Crystal  Symmetry  Case  observed  Method  Remark  Result
monoclinic Ta2IrNi8  C2/m  (001) in-plane biaxial strain of -0.75%  -  DFT-r2SCAN  -  lattice parameter a 13.12 Å; b 3.609 Å; length of lattice vector c 5.714 Å; density ρ 12.96 g cm⁻³; mean NN distance 2.491 Å; shortest center-to-vertex distance in the Ni coordination polyhedron 2.446 Å
orthorhombic ScGaGe  Cmcm  with the lattice vectors of ScSiGe  -  WC  -  density of electronic states g(E) within roughly 0.2 eV on either side of the Fermi level 0.394 states/eV per atom
La8Bi2Te4SeS  C2/m  -  -  DFT-r2SCAN  -  density ρ 6.734 g cm⁻³; mean NN distance 3.129 Å; lattice parameter a 15.73 Å; b 9.050 Å; length of lattice vector c 9.120 Å; β (conventional cell) 125.2 deg
cubic CaPb3  Pm-3m  under biaxial strain of -3% in the (001) plane, other dimensions fixed  -  PET-OMat-S (machine-learned potential)  -  frequency of the lowest Γ-point optical mode (negative values denote imaginary frequencies) 27.03 1/cm
orthorhombic ordered Mg0.5Zn0.5Te  Pmn21  ε_[100] = +3%, uniaxial  -  DFT-PBEsol  -  atomic volume 30.8 Å^3/atom
monoclinic BiSb3S2Se2Te2  Pm  ε_[100] = -3.6%, uniaxial  -  rev-vdW-DF2  -  atomic volume 28.7 Å^3/atom
BaMgBi2  I4/mmm  -  -  DFT-PBEsol  -  formation enthalpy -0.69 eV atom⁻¹
Nb4TiC3  P63/mmc  -  -  DFT-PBEsol  -  density of electronic states g(E) within roughly 0.4 eV on either side of the Fermi level 0.671 states/eV per atom
Mg2Hg2SSe3  R3m  +1.5% uniaxial strain along [1-100]  -  DFT-HSE06  -  computed minimum direct band gap 0.893 eV; strain energy 0.615 meV per atom; uniaxial normal stress (compression negative) 0.716 GPa
rhombohedral Ti7In4  R-3m  ε_[0001] = -0.5%, uniaxial  -  BEEF-vdW  doubtful  largest on-site spin moment 0.473 μB
rhombohedral Sb2SSe2  R3m  -  Sb2SSe2 (alloy, Pnma): band gap 1.25 eV (nanostructure, optical absorption)  GW (G0W0@r2SCAN)  -  computed Eg 0.67 eV
hexagonal HfMo6P4  P-6m2  under 1.5 GPa  -  DFT-PBEsol  -  computed Eg 0.00 eV
tetragonal CaNiO2  P4/mmm  under 4 GPa  -  DFT-HSE06  doubtful  computed Eg 1.57 eV
orthorhombic Mg2Co2Ga  Immm  -  -  PET-OMat-S (machine-learned potential)  -  frequency of the lowest Γ-point optical mode (negative values denote imaginary frequencies) 112.3 1/cm
rhombohedral ordered GaSe0.5S0.5  R3m  (0001) in-plane biaxial strain of +2%  unstrained GaSe0.5S0.5 (alloy, layered hexagonal, P63/mmc): highest zone-centre phonon 340 cm⁻¹ (Raman spectroscopy)  rev-vdW-DF2  without LO-TO splitting  ω_max(Γ) 314 1/cm
orthorhombic Hf2ZrVN4  Pmmm  -  -  MACE-MPA-0 (machine-learned potential)  -  formation enthalpy -1.59 eV atom⁻¹